First-principles data

Q: What does r2SCAN give for hcp Cd (at 4 gigapascals)?
A: The lowest zone-centre optic mode frequency (negative when imaginary) is 49.28 cm-1.

Q: What does MACE-MPA-0 (machine-learned potential) give for Ta$_{2}$RuAl$_{5}$ in P4/mmm, tetragonal?
A: The elastic stiffness coefficient c$_{44}$ is 73.39 GPa, the Poisson's ratio (Voigt–Reuss–Hill average) is 0.346, the longitudinal acoustic velocity (polycrystalline average) is 5.614 km/s, the transverse wave speed c$_{T}$ in a polycrystalline solid is 2.722 km/s and the elastic Debye temperature θ$_{D}$ is 364.8 K.

Task: estimate the PET-OMAD-S (machine-learned potential) result for ScAlN2 in P-4m2.
Answer: bulk modulus K 167 GPa

Q: What does PBEsol give for zinc-blende AlP in F$\bar{4}$3m, cubic ((110) in-plane biaxial strain of +1.6%, no out-of-plane cell relaxation) (remark: without LO-TO splitting)?
A: The highest phonon wavenumber at q = 0 (without LO–TO splitting) is 420 cm-1.
As measured, unstrained AlP (zincblende, F-43m) has a zone-centre TO phonon of 54.5 meV.

Q: What does r2SCAN give for B2 NiAl in Pm-3m?
A: The cell volume per atom is 11.7 Å^3/atom.
Measurements on NiAl (Pm-3m) find a volume of 11.96 Å³/atom (diffraction).

Q: What does RPBE+D3 give for CaZn$_{2}$P$_{2}$ in P$\bar{3}$m1, trigonal (under uniaxial strain of -3% in the [0001] direction, other dimensions fixed)?
A: The directionally averaged hole effective mass (harmonic mean) is 0.261 m0, the energy relative to the unstrained structure is 6.439 meV/atom and the longitudinal stress in uniaxial tension (+) or compression (−) is -3.517 GPa.

Q: What does PET-OMAD-S (machine-learned potential) give for L12 ScGa3 in Pm-3m (-2.25% biaxial strain in the (111) plane, other dimensions held)?
A: The energy relative to the unstrained structure is 9.481 meV/atom and the average in-plane normal stress (+ tensile, − compressive) is -4.612 GPa.

Task: estimate the MACE-MPA-0 (machine-learned potential) result for half-Heusler HfPtGe in F-43m.
Answer: ΔH$_{f}$ -0.98 eV per atom

Task: estimate the PBEsol+D3 result for rock-salt CaSe (at 1 gigapascals).
Answer: directionally averaged hole effective mass (harmonic mean) 0.363 m0

Task: estimate the GW (G0W0 from PBE) result for cubic BAs in F-43m (+0.8% biaxial strain in the (111) plane).
Answer: calculated minimum direct band gap 3.990 eV
In the lab, unstrained BAs (zinc blende, F-43m) shows a smallest direct gap of 4.12 eV (300 K, spectroscopic ellipsometry).

Q: What does r2SCAN give for alpha-quartz BeF2 in P3121 (remark: doubtful)?
A: The directionally averaged hole effective mass (harmonic mean) is 6.238 m0.

Task: estimate the TASK result for cubic double perovskite Ba$_{2}$MgWO$_{6}$ (remark: doubtful).
Answer: directionally averaged hole effective mass (harmonic mean) 1.571 m0

Task: estimate the BKS (force field) result for alpha-quartz SiO$_{2}$ ((0001) in-plane biaxial strain of +2.4%, no out-of-plane cell relaxation).
Answer: energy relative to the unstrained structure 4.300 meV/atom and average in-plane normal stress (+ tensile, − compressive) 2.139 GPa

Q: What does r2SCAN give for HfTaSi in Ima2?
A: The ΔH$_{f}$ is -0.68 eV per atom.

Task: estimate the r2SCAN result for HfVNbN3 in I4mm (on the lattice of HfTiNbN3).
Answer: N(E) within ~0.2 eV of E$_{F}$ 0.539 states/eV per atom

Q: What does GW (G0W0 from LDA) give for B3 BeS (under uniaxial strain of +1% in the [110] direction, other dimensions fixed)?
A: The calculated energy gap is 4.59 eV.
Experimentally, unstrained BeS (F-43m) has a band gap of 5.5 eV.